VW in Cmmm (-2% biaxial strain in the (001) plane) was studied in PBEsol, where its distance from tungsten to the furthest atom in its first coordination sphere equals 2.646 Å and its strain perpendicular to the (001) plane equals 2.256 %.
SnSi3Ge4 in I212121 was studied in r2SCAN, where its average volume per atom equals 22.9 A^3/atom.
BN in P-6m2 was studied in GW (G₀W₀@PBEsol), where its calculated min. direct gap equals 6.109 eV. Measurements on BN (hexagonal (layered), P63/mmc) find a smallest direct gap of 6.42 eV (film, 300 K, photocurrent excitation spectroscopy).
Ge3Si7 in Imm2 (biaxially strained by -1.5% in the (001) plane) was studied in Tersoff (force field), where its average volume per atom equals 20.4 A^3/atom.
Within LDA, CuAu-ordered GaInSb2 in P-4m2 is found to have a formation energy from the elements of -0.10 eV per atom.
MgZnO2 in Pmn21 (-1% biaxial strain in the (001) plane) was studied in PBE+D3(BJ), where its average volume per atom equals 12.6 A^3/atom.
Within PBE, SiTeO4 in Cmmm (at 20 GPa) is found to have an a-axis lattice constant of 6.586 Å, a unit cell dimension b of 6.513 Å, a c lattice constant of 2.879 Å, a ρ of 5.908 g/cm³, an average nearest-neighbor distance ⟨dNN⟩ of 1.830 Å and a shortest center-to-vertex distance in the O coordination polyhedron of 1.732 Å.
TiSi2O6 in C2/c was studied in PBEsol (remark: doubtful), where its hole effective mass (harmonic mean over directions) equals 2.170 mₑ.
Within rVV10, hexagonal Na3Bi in P63/mmc (remark: doubtful: it includes the strain energy of another functional's geometry) is found to have a formation energy from the elements of -0.40 eV per atom. Measurements on it find a formation enthalpy of -180 kJ/mol (powder, experimental enthalpy quoted from thermochemical tables).
Within PBEsol, SnSiGe2 in Pmm2 is found to have a formation energy from the elements of 0.08 eV per atom.
Al3IrCoNi in P4mm was studied in PBE, where its average volume per atom equals 12.6 A^3/atom.
Within GLLB-SC, Hf3Si3N8 in Imm2 is found to have an electron band mass of 0.47 mₑ.
HfTiNb2Si8 in Imm2 was studied in PBEsol, where its average volume per atom equals 14.8 A^3/atom.
Within WC, a freestanding sheet of BiSb5Te9 is found to have a calculated min. direct gap of 0.920 eV.
cubic BiLi3 in Fm-3m (biaxially strained by +2.4% in the (001) plane, cell otherwise fixed) was studied in PBE0@PBE, where its calculated E_gap equals 1.36 eV. Experimentally, unstrained BiLi3 (Fm-3m) has a band gap of 0.7 eV (thermal gap).
Within r2SCAN+rVV10, rhombohedral CrCl3 in R-3 (-2.25% uniaxial strain along [11-20]) is found to have an a-axis lattice constant of 5.956 Å, a c lattice constant of 17.30 Å, a ρ of 3.014 g/cm³, an average nearest-neighbor distance ⟨dNN⟩ of 2.336 Å, a shortest center-to-vertex distance in the Cl coordination polyhedron of 2.333 Å and a distance from chlorine to the furthest atom in its first coordination sphere of 2.346 Å. Measurements on unstrained CrCl3 (phase not stated) find a density of 2.8 g/cm³. Measurements on unstrained CrCl3 (rhombohedral layered, R-3) find a = 5.942, c = 17.333 Å (225 K, hexagonal setting, single crystal diffraction).
RuTiSr2O6 in P4/mmm (at 4.5 GPa) was studied in AM05, where its mean density of states in a window of roughly ±0.2 eV centred on EF equals 0.376 states/eV per atom, its spin polarization around the Fermi energy equals 6.85 % and its largest single-site spin moment (m_max) equals 0.130 μB.
WHfCN in P3m1 was studied in SevenNet-l3i5 (machine-learned potential), where its bulk modulus K equals 313 GPa.
Within PET-OMat-S (machine-learned potential), InLuSr2 in Fm-3m is found to have a wavenumber of the lowest-lying optical phonon at the Brillouin zone centre (negative if imaginary) of 53.76 cm-1.
L10 ZnNi in P4/mmm (biaxially strained by +2% in the (001) plane) was studied in WC, where its calculated E_gap equals 0.00 eV.
SnTiPb2O6 in P4/mmm was studied in r2SCAN, where its hole effective mass (harmonic mean over directions) equals 0.516 mₑ.
FeAl3Co4 in P4/mmm (P4/mmm ordering, 50% unlike pairs) was studied in PBE, where its ρ equals 6.686 g/cm³ and its average nearest-neighbor distance ⟨dNN⟩ equals 2.462 Å.
Within PBEsol, RuSnPb2O6 in P4/mmm is found to have a mean density of states in a window of roughly ±0.2 eV centred on EF of 0.357 states/eV per atom, a spin polarization around the Fermi energy of 10.79 % and a largest single-site spin moment (m_max) of 0.788 μB.
Within PBE+D3, InHgO2 in P4mm (remark: doubtful: it includes the strain energy of another functional's geometry) is found to have a formation energy from the elements of -0.54 eV per atom.